Calculated properties

Compound  Space group  System  Method  Remark  Result  experiment
GaSe  -  sheet, -1% in-plane biaxial strain  revPBE  -  ionization potential (IP) 5.8 eV  -
Sn2Pd3Ni3  Pm, #6  at the lattice parameters of Ni3Cu3Sn2  DFT-PBE  -  calculated bandgap energy 0.0 eV  -
Li4NCl  R-3m, #166  -3% biaxial strain in (0001), no Poisson relaxation  DFT-PBEsol  -  strain energy E_s 10.31 meV atom⁻¹; average in-plane stress (tensile positive) -4.310 GPa  -
AlSc3N4  C2/m, #12  [100]–[010] shear strain: +2.25%  DFT-PBE  without LO-TO splitting  highest-frequency Γ mode without LO–TO splitting 655 1/cm  -
InAlP2  P-4m2  +1% uniaxial strain along [001], other dimensions held  GW (G0W0 from PBE)  -  calculated bandgap energy 2.2 eV  Al0.5In0.5P (alloy, F-43m): smallest direct gap 2.61 eV (film, 6e+17 carriers per cm³, p-type cladding layer in laser structure, photoreflectance)
NbTiBa2S6  P-3m1, #164  uniaxial strain ∥ [1-100]: -2.4%, transverse dimensions constant  DFT-PBEsol  -  strain energy E_s 4.302 meV atom⁻¹; axial stress under uniaxial loading (tensile positive) -2.462 GPa  -
Ru2CaBaO6  Imm2, #44  -  MACE-MPA-0 (machine-learned potential)  -  cell volume per atom 13 Å³/atom  -
NiPt3Hf4Ge4  R3m, #160  at the lattice parameters of Ti4Pt3NiGe4  SCAN  -  calculated minimum vertical band gap 1.528 eV  -
BiGaNb  Cc, #9  -  PET-OMat-S (machine-learned potential)  -  isotropic shear modulus μ (Hill approximation) 41.64 GPa; Young's modulus (Voigt–Reuss–Hill average) 107.7 GPa; Poisson's ratio from the Hill-averaged bulk and shear moduli 0.293; longitudinal acoustic velocity (polycrystalline average) 3.912 km s⁻¹; polycrystalline shear wave velocity 2.115 km s⁻¹; Debye temperature from elastic constants 250.4 K  -
MgBaF4  R-3m, #166  -  DFT-PBEsol  doubtful: the cell is unstable against strain in DFT  elastic stiffness coefficient c11 55.58 GPa; elastic stiffness coefficient c12 96.70 GPa; elastic stiffness coefficient c13 62.53 GPa; elastic stiffness coefficient c33 124.9 GPa; elastic stiffness coefficient c44 42.91 GPa  -
MnFeCo3Ni3  P4mm  +1.5% uniaxial strain along [001]  DFT-PBEsol  -  cell parameter a 3.463 angstrom; cell length c 7.060 angstrom; ρ 9.095 g/cm³; average nearest-neighbor distance 2.444 angstrom; minimum first-shell coordination distance d_min of Mn 2.449 angstrom; largest Mn–ligand distance in the first coordination shell 2.490 angstrom  -
CuBr  -  sheet  DFT-PBE  -  ionization potential (IP) 5.1 eV  -
CdZnC2O6  R-3, #148  -  DFT-r2SCAN  -  cell volume per atom 10 Å³/atom  -
YGaO3  P3m1, #156  -  DFT-PBEsol  -  elastic stiffness coefficient c33 76.06 GPa; elastic stiffness coefficient c44 61.67 GPa; Poisson's ratio from the Hill-averaged bulk and shear moduli 0.307; longitudinal acoustic velocity (polycrystalline average) 5.295 km s⁻¹; polycrystalline shear wave velocity 2.793 km s⁻¹; Debye temperature from elastic constants 402.2 K  -
PbHfO3  P4mm  at 4 GPa  PBEsol0  -  calculated minimum vertical band gap 4.295 eV  PbHfO3 (perovskite, Pbam) at ambient pressure: band gap 3.4 eV (optical measurement)
Cs2ClBr  P4/mmm, #123  -  PET-OMAD-S (machine-learned potential)  -  cell volume per atom 36 Å³/atom  -
NiK2O2  I4/mmm, #139  (001) plane strained biaxially by -3%  DFT-r2SCAN  without LO-TO splitting  highest-frequency Γ mode without LO–TO splitting 834 1/cm  -
MnGeN2  P3m1, #156  (0001) plane strained biaxially by +1%  DFT (LDA)  not the ground state  calculated bandgap energy 0.0 eV  unstrained MnGeN2 (Pna21): band gap 2.5 eV (powder, diffuse reflectance)
ZnAlInO4  R3m, #160  -  WC  -  calculated minimum vertical band gap 1.806 eV  -
TaWTiC3  P3m1, #156  -  LDA (VWN)  -  D(E) averaged from about 0.2 eV below to about 0.2 eV above E_F 0.347 states/eV per atom  -
NbBiLi2O6  Amm2, #38  -  DFT-PBEsol  doubtful  electron effective mass m* 0.65 mₑ  -
Zr2CaBaO6  P4/mmm, #123  input structure: variant 1 in space group P4/mmm  LDA (VWN)  -  calculated bandgap energy 3.2 eV  -
corundum-type In2O3  R-3c, #167  -  CHGNet 0.3.0 (machine-learned potential)  -  cell volume per atom 13 Å³/atom  volume 12.61 Å³/atom (diffraction)
MnCd4S5  R3m, #160  (0001) plane strained biaxially by -3%  DFT (LDA)  -  net magnetization 0.5 Bohr magnetons per atom  -
CuPt-ordered Ga2PAs  -  (11-20) plane strained biaxially by +0.75%  DFT-PBEsol  -  min. optical phonon freq. at Γ (imag. as negative) 68.28 1/cm  -
Y3MnO6  Cmc21  -  DFT-r2SCAN  -  net magnetization 0.4 Bohr magnetons per atom  -
Si5C7  Cm, #8  +1% biaxial strain in (010), no Poisson relaxation  DFT-PBEsol  -  calculated bandgap energy 0.0 eV  -
rock-salt ZrN  Fm-3m, #225  -  DFT (LDA)  -  heat of formation -2.2 eV/atom  formation enthalpy -365.3 kJ/mol (fcc metal lattice, 298 K)
ZnGeTe2  R-3m, #166  -  DFT-PBE  -  heat of formation -0.1 eV/atom  -
GaSb  -  -  DFT-PBE  -  cell volume per atom 30 Å³/atom  -
CuCoNb  Imma, #74  -2.4% uniaxial strain parallel to [001]  SevenNet-0 (machine-learned potential)  -  strain energy E_s 3.164 meV atom⁻¹; axial stress under uniaxial loading (tensile positive) -3.203 GPa  -
GaCuO2  I4mm, #107  -  r²SCAN+D3(BJ)-ATM  -  D(E) averaged from about 0.2 eV below to about 0.2 eV above E_F 0.473 states/eV per atom; Fermi-surface average of v_F 3.548 10⁵ m/s  -